Computed values

bismuth telluride (Bi$_{2}$Te$_{3}$) (R$\bar{3}$m), freestanding sheet, N = 2 layers / MACE-MPA-0+D3(BJ) (machine-learned potential) / cleavage energy E$_{cl}$: 0.5 J/m2
Sn$_{2}$Au$_{2}$NiAg (Cmcm) / PET-OMat-S (machine-learned potential) / V/N: 20 Å3/atom
Al2Ga2MgZnO8 (Imm2) / DFT-r2SCAN / energy relative to the composition-weighted average of AlGaZnO$_{4}$ and AlGaMgO$_{4}$ in their Imma forms: -1.409 meV atom⁻¹
AlMo$_{3}$(010) surface (Immm), t$_{film}$ = 8.8 Å / DFT-PBE / density of states N(E) averaged over approximately E$_{F}$ ± 0.2 eV: 0.854 states/eV per atom
Mg2Ni3Ga (R-3m), neutral Ga-on-Ni antisite, 24-atom cell, from the pure elements / MACE-MPA-0 (machine-learned potential) / defect formation energy: -0.1 eV
MoSTe (Cm) / PBE+D3(BJ) / average interlayer spacing: 6.612 angstrom
WTa(010) surface (Cmmm), t$_{film}$ = 18.5 Å / EAM (force field) / surface energy per unit area: 2.3 J/m2
WNb$_{2}$TaO$_{8}$(010) surface (Cmm2), t$_{film}$ = 7.0 Å / DFT-PBE / work function φ: 4.7 eV
Hf2SSe3 (Pm) / HSE06@PBE / calculated band gap: 1.3 eV; vs measured: Hf2SSe3 (alloy, P-3m1): band gap 1.35 eV (300 K, optical absorption edge)
AlGa$_{2}$As$_{2}$Sb (Pmn2$_{1}$) / DFT-PBEsol / a: 4.129 angstrom / unit-cell parameter b: 12.39 angstrom / c-axis length: 5.814 angstrom / theoretical density: 4.892 g/cm³ / average nearest-neighbour interatomic distance: 2.489 angstrom / shortest interatomic distance d$_{min}$: 2.465 angstrom
ZnTi$_{4}$SiC$_{2}$ (P$\bar{6}$m2), neutral titanium monovacancy (site 1 of 2), simulation box of 32 atoms / DFT-PBE / avg. 1NN radial relaxation around the defect (+ outward, − inward): 0.075 angstrom / largest displacement magnitude among host-lattice atoms: 0.133 angstrom
PtZrGe$_{2}$ (Pmn2$_{1}$) / DFT-r2SCAN / density of states N(E) averaged over approximately E$_{F}$ ± 0.2 eV: 0.380 states/eV per atom
ordered Hf$_{0.25}$Zr$_{0.75}$(0001) surface (P6$_{3}$/mmc), t$_{film}$ = 7.6 Å / revPBE / density of states N(E) averaged over approximately E$_{F}$ ± 0.2 eV: 1.617 states/eV per atom
4H-tin disulfide, freestanding sheet, N = 4 layers / LDA (VWN) / calculated band gap: 1.1 eV; vs measured: bulk SnS2 (4-layer polytype, P63mc): band gap 2.22 eV (optical absorption)
C15 NaAu$_{2}$ / PBE+D3(BJ) / density of states N(E) averaged over approximately E$_{F}$ ± 0.4 eV: 0.238 states/eV per atom
Rb2MnF4 (Fmmm), Cu substituting for Mn, 1 in 4 / DFT-PBEsol / a: 5.969 angstrom / unit-cell parameter b: 5.967 angstrom / c-axis length: 13.54 angstrom / average bond length at the dopant site (6 nearest neighbors): 2.136 angstrom / lattice volume change on a per-atom basis: -1.052 %